Calculated properties

GFN1-xTB (tight binding) gives wurtzite GaN a lowest Γ-point phonon frequency excluding acoustic modes (imaginary reported as negative) of 97.08 cm⁻¹.
DFT (PBE) gives In3BP4 (P-43m) a lowest Γ-point phonon frequency excluding acoustic modes (imaginary reported as negative) of 70.50 cm⁻¹.
DFT (LDA) predicts that CoAl5 (R-3c, no. 167) has a lowest Γ-point phonon frequency excluding acoustic modes (imaginary reported as negative) of -94.69 cm⁻¹.
DFT (PBEsol) predicts that alpha-cristobalite SiO2 (P41212) has a lowest Γ-point phonon frequency excluding acoustic modes (imaginary reported as negative) of 44.01 cm⁻¹ and a direction-averaged optical dielectric constant of 2.252. Experiment gives it an electronic permittivity of 2.202 (along c).
PET-MAD-S 1.6+D3(BJ) (machine-learned potential) predicts that MgZnH2F2 (Cmmm, no. 65) has a lowest Γ-point phonon frequency excluding acoustic modes (imaginary reported as negative) of 90.21 cm⁻¹.
PET-OMat-S (machine-learned potential) gives CsCuSnN2 (P-4m2, no. 115) a lowest Γ-point phonon frequency excluding acoustic modes (imaginary reported as negative) of -44.40 cm⁻¹.
PET-OMAD-S (machine-learned potential) gives ordered AlP0.75As0.25 (Cm, no. 8) a lowest Γ-point phonon frequency excluding acoustic modes (imaginary reported as negative) of 82.79 cm⁻¹.
DFT (PBEsol) predicts that ZrNF (F-43m, no. 216) (uniaxial ε_[001] = +1%, ε_⊥ = 0) has a lowest Γ-point phonon frequency excluding acoustic modes (imaginary reported as negative) of 247.9 cm⁻¹ and a direction-averaged optical dielectric constant of 6.851.